Benchmark for ThFe3 (R-3m)

Lattice constant a. Calculations give 5.041 Å with DFT-PBEsol. In the lab it is 5.18 Å (PuNi3 type), 5.181 Å (diffraction), 5.22 Å (PuNi3 type) and 5.21 Å (hexagonal).

Net moment. Calculations give 1.37 μB/atom with PBEsol+U, 1.369 μB/atom with DFT-PBEsol and 1.539 μB/atom with DFT (r2SCAN). Measurements give 1.03 μB (saturation moment per atom, PuNi3 type, 0 K).

Lattice constant c. Calculations give 24.62 Å with DFT-PBEsol. Measurements give 24.96 Å (PuNi3 type), 25.18 Å (hexagonal) and 25.2 Å (PuNi3 type).

Volume. Calculations give 15.77 Å³/atom with PET-OMat-S (machine-learned potential) and 15.05 Å³/atom with DFT-PBEsol. In the lab it is 16.27 Å³/atom (diffraction).